First-principles data

When LiMnPO4 [Pnma] is calculated with DFT (PBE) (remark: not the ground state), the largest single-site spin moment (m_max) is 4.580 μB. When it is measured, the ordered moment is 4.29 μB (olivine, for Mn). We ran r2SCAN+rVV10 on MnS (manganese monosulfide) [No. 166] and found that its largest single-site spin moment (m_max) is 4.265 μB. In the lab, MnS (α, Fm-3m) shows an ordered moment of 5 μB (for Mn, low temperature, neutron diffraction). We ran DFT (r2SCAN) on CuAgCr2Ti2S8 [Imm2] and found that its largest single-site spin moment (m_max) is 2.999 μB. When Hf3VS8 [P-3m1] (+2% biaxial strain in the (0001) plane, other dimensions held) is calculated with LDA+U, the largest single-site spin moment (m_max) is 0.308 μB. When MnPtS4 [P2/m] (on the lattice of TiPtS4) is calculated with DFT-LDA, the largest single-site spin moment (m_max) is 2.640 μB. When Cs2Mn6O13 [No. 12] is calculated with DFT (r2SCAN), the largest single-site spin moment (m_max) is 3.120 μB. We ran DFT (r2SCAN) on Li2NiF4 (lithium tetrafluoronickelate(II)) [No. 74] and found that its largest single-site spin moment (m_max) is 1.750 μB. We ran DFT (r2SCAN) on Mn2O4Pb [No. 40] and found that its largest single-site spin moment (m_max) is 3.750 μB. When La2NiO4 [No. 69] is calculated with vdW-DF-cx, the largest single-site spin moment (m_max) is 1.150 μB. In experiments on La2NiO4 (phase not stated), the ordered moment is 1.68 μB (for Ni, neutron diffraction). When AgFe2LiO4 [No. 74] is calculated with DFT (r2SCAN), the largest single-site spin moment (m_max) is 4.040 μB. We ran revTPSS on SbFeO3 [R3c] (+1% biaxial strain in the (0001) plane, other dimensions held) and found that its largest single-site spin moment (m_max) is 3.772 μB. We ran HSEsol on CoNi3O4 [Cmmm] (+2% uniaxial strain along [001]) and found that its largest single-site spin moment (m_max) is 2.621 μB. When Co3Fe3Si2 [No. 160] (-4.5% isotropic strain within the (0001) plane) is calculated with PBE+D2, the largest single-site spin moment (m_max) is 2.663 μB. When TiVO4 [P21/m] (-3% uniaxial strain along [010], other dimensions held) is calculated with DFT (PBEsol), the largest single-site spin moment (m_max) is 0.651 μB, the energy relative to the unstrained structure is 6.532 meV atom⁻¹ and the uniaxial normal stress (compression negative) is -4.144 GPa. We ran DFT (PBE) on NiTiO3 [R3c] (+2% biaxial strain in the (0001) plane) and found that its largest single-site spin moment (m_max) is 1.451 μB, its energy relative to the unstrained structure is 6.886 meV atom⁻¹ and its mean biaxial stress (tension positive) is 5.647 GPa. In experiments on unstrained NiTiO3 (R-3), the ordered moment is 2.25 μB (powder, for Ni, neutron diffraction). We ran DFT (PBE) on CeOCl [Cmme] and found that its largest single-site spin moment (m_max) is 0.949 μB.